* Nb₂O₅ [C2/m, #12]: PBEsol (remark: doubtful: a label or description may not fit the structure that was computed) volume 17.5 Å³ per atom [measured: Nb2O5 (C2/c): volume = 11.91 Å³/atom (diffraction)]
* Ba3Pt7Cu2 [R-3m], neutral Cu vacancy, 36-atom cell, from the pure elements: r2SCAN formation enthalpy 0.73 eV
* TaAl [P6₃/mmc, #194]: PBEsol density of states within about 0.4 eV of the Fermi energy 0.520 states/eV per atom
* Mg₂Pt₆B [Fm3̄m, #225], Ca at the Mg position, 1/8 substitution: optPBE-vdW density of states within about 0.4 eV of the Fermi energy 0.491 states/eV per atom